{"formula": "Y₂AsBi", "sg": "P4/mmm", "xc": "MACE-MPA-0 (machine-learned potential)", "bulk modulus B0 [GPa]": 62}
{"formula": "NaRuBiSbO₆", "sg": "R3", "case": "+2.4% (0001) biaxial strain", "xc": "optPBE-vdW", "D(E) averaged from about 0.2 eV below to about 0.2 eV above EF [states/eV per atom]": 0.475, "spin polarisation near the Fermi level [%]": -99.19, "maximum local spin moment [μB]": 0.794}
{"formula": "Cs₆TeSO₈F₂", "sg": "F-43m", "case": "-1.5% (111) biaxial strain", "xc": "PET-OMAD-S (machine-learned potential)", "energy relative to the unstrained structure [meV atom⁻¹]": 1.345, "mean in-plane stress σ∥ (positive = tensile) [GPa]": -0.607}
{"formula": "Ru₃Ir₂Ni₂ intermetallic", "sg": "R-3m", "xc": "MACE-MPA-0 (machine-learned potential)", "formation enthalpy [eV atom⁻¹]": 0.11}
{"formula": "Ge₆Se₅Te", "sg": "C2/m", "xc": "r2SCAN meta-GGA", "lattice parameter a [angstrom]": 13.29, "b-axis lattice constant [angstrom]": 4.036, "lattice parameter c [angstrom]": 11.54, "ρ_calc [g/cc]": 5.657, "average nearest-neighbor distance ⟨dNN⟩ [angstrom]": 2.663, "lattice parameter β (conventional cell) [degrees]": 114.7}
{"formula": "zinc-blende silicon carbide", "case": "+2% (111) biaxial strain, out-of-plane dimension fixed", "xc": "PET-OMAD-S (machine-learned potential)", "energy relative to the unstrained structure [meV atom⁻¹]": 14.17, "mean in-plane stress σ∥ (positive = tensile) [GPa]": 10.51}
{"formula": "Ru₃Co₄Ga intermetallic", "sg": "P4/mmm", "xc": "MACE-MPA-0 (machine-learned potential)", "average volume per atom [Å3/atom]": 12.5}
{"formula": "MnGa4", "sg": "Im-3m", "xc": "GGA-PBEsol", "remark": "not the ground state", "net magnetization [μB per atom]": 0.11}
{"formula": "CoAgCu₃ intermetallic", "sg": "R3m", "case": "-1% (0001) biaxial strain", "xc": "MACE-MPA-0 (machine-learned potential)", "energy relative to the unstrained structure [meV atom⁻¹]": 2.297, "mean in-plane stress σ∥ (positive = tensile) [GPa]": -2.869}
{"formula": "C₇H₇NO₂S₄", "sg": "P2₁/c", "xc": "r2SCAN+D3(BJ)", "average volume per atom [Å3/atom]": 11.8, "expt.": "volume 11.97 Å³/atom (100 K, diffraction)"}
{"formula": "CdNi2Br6", "sg": "P-31m", "xc": "r2SCAN+rVV10", "bulk modulus B0 [GPa]": 26}
{"formula": "C₁₀H₁₀O₄Te₂", "sg": "P-1", "case": "under 1 GPa pressure", "xc": "DFT-LDA", "computed smallest valence-to-conduction band gap at the same k-point [eV]": 2.441}
{"formula": "magnesium tantalum oxide (Mg₂Ta₂O₇)", "sg": "Fd-3m", "xc": "vdW-DF2", "computed bandgap energy [eV]": 2.81}
{"formula": "Mn₂Ir intermetallic", "sg": "C2/m", "case": "under 6 GPa pressure", "xc": "r2SCAN meta-GGA", "longest Mn–neighbour distance in the first coordination sphere [angstrom]": 2.722, "volume strain εV [%]": -1.748}
{"formula": "YZnIn intermetallic", "sg": "Imm2", "xc": "r2SCAN meta-GGA", "ρ_calc [g/cc]": 6.560, "average nearest-neighbor distance ⟨dNN⟩ [angstrom]": 2.813, "lattice parameter a [angstrom]": 4.619, "b-axis lattice constant [angstrom]": 7.277, "lattice parameter c [angstrom]": 8.107, "avg. NN distance at the In site (3 neighbors) [angstrom]": 2.721}
{"formula": "VPd₃ intermetallic", "sg": "Pm-3m", "case": "+1% (001) biaxial strain", "xc": "PBEsol+SOC", "net magnetization [μB per atom]": 0.31}
{"formula": "VP₂O₆F₂", "sg": "P-3", "xc": "rev-vdW-DF2", "D(E) averaged from about 0.4 eV below to about 0.4 eV above EF [states/eV per atom]": 0.299, "spin polarisation near the Fermi level [%]": 99.19, "maximum local spin moment [μB]": 1.006}
{"formula": "RuFe₂Al₃ intermetallic", "sg": "P4/mmm", "xc": "SevenNet-l3i5 (machine-learned potential)", "min. optical phonon freq. at Γ (imag. as negative) [cm-1]": 120.5}
{"formula": "Sr₃Ge₂O₇", "sg": "I4/mmm", "case": "uniaxial strain ε = -3% along [110]", "xc": "TPSS", "computed smallest valence-to-conduction band gap at the same k-point [eV]": 2.481}
{"formula": "CoAg3Sn4", "sg": "P-3m1", "xc": "GGA-PBEsol", "bulk modulus B0 [GPa]": 88}
{"formula": "Ag₅Al₆ intermetallic", "sg": "Immm", "case": "under 3 GPa pressure", "xc": "GGA-PBEsol", "lattice parameter a [angstrom]": 4.220, "b-axis lattice constant [angstrom]": 6.789, "lattice parameter c [angstrom]": 12.51, "ρ_calc [g/cc]": 6.500, "average nearest-neighbor distance ⟨dNN⟩ [angstrom]": 2.659, "distance from aluminum to the closest atom in its first coordination shell [angstrom]": 2.629}
{"formula": "Ta₂MoAl₇Co intermetallic", "sg": "Cm", "xc": "r2SCAN+rVV10", "average volume per atom [Å3/atom]": 15.0}
{"formula": "Mn₂Mo₃Pt₂Ni₃ intermetallic", "sg": "P4/mmm", "case": "+1% (110) biaxial strain", "xc": "r2SCAN meta-GGA", "remark": "doubtful: the cell isn't fully relaxed", "D(E) averaged from about 0.2 eV below to about 0.2 eV above EF [states/eV per atom]": 0.708, "spin polarisation near the Fermi level [%]": 0.78, "maximum local spin moment [μB]": 3.932, "mean in-plane stress σ∥ (positive = tensile) [GPa]": 2.623}
{"formula": "AgFe2GaTe4", "sg": "P1", "xc": "GGA-PBEsol", "remark": "not the ground state", "formation enthalpy [eV atom⁻¹]": 0.11}
{"formula": "C₇H₅IO₂", "sg": "P2₁", "xc": "HSE06+D3", "lattice parameter a [angstrom]": 4.202, "b-axis lattice constant [angstrom]": 5.930, "lattice parameter c [angstrom]": 14.55, "ρ_calc [g/cc]": 2.276, "average nearest-neighbor distance ⟨dNN⟩ [angstrom]": 1.197, "lattice parameter β (conventional cell) [degrees]": 93.34}
{"formula": "ScSe", "sg": "P63/mmc", "xc": "r2SCAN+rVV10", "elastic stiffness c13 [GPa]": 73.84, "elastic stiffness c33 [GPa]": 161.3, "elastic stiffness c44 [GPa]": 77.85, "νH": 0.250, "aggregate compressional wave velocity VP [km s⁻¹]": 5.675, "polycrystalline transverse sound velocity [km s⁻¹]": 3.278}
{"formula": "Zr4CuIn3", "sg": "P4/mmm", "case": "on the lattice of Zr4AuIn3", "xc": "r2SCAN+SOC", "D(E) averaged from about 0.2 eV below to about 0.2 eV above EF [states/eV per atom]": 0.575}
{"formula": "Co₆PtPd intermetallic", "sg": "Cm", "xc": "HSE06 hybrid DFT", "net magnetization [μB per atom]": 1.66}
{"formula": "Ga₇N₅P₂", "sg": "R3m", "xc": "optPBE-vdW", "D(E) averaged from about 0.4 eV below to about 0.4 eV above EF [states/eV per atom]": 0.059}
{"formula": "CeIn₂ intermetallic", "sg": "Cmmm", "xc": "PBEsol+D3(BJ)", "D(E) averaged from about 0.4 eV below to about 0.4 eV above EF [states/eV per atom]": 3.169, "maximum local spin moment [μB]": 0.676}
{"formula": "CsKNa₂Mg₄As₄", "sg": "I4mm", "xc": "mBJ", "electron band mass [m_e]": 0.26}
{"formula": "MnCoPd₂Ni₂ intermetallic", "sg": "P2/m", "xc": "r2SCAN meta-GGA", "min. optical phonon freq. at Γ (imag. as negative) [cm-1]": 50.73}